C12H8O3S (P-1): theory against experiment

Volume. Calculations give 9.85 Å³/atom with r2SCAN+rVV10. Measurements give 10.34 Å³/atom (150 K, diffraction).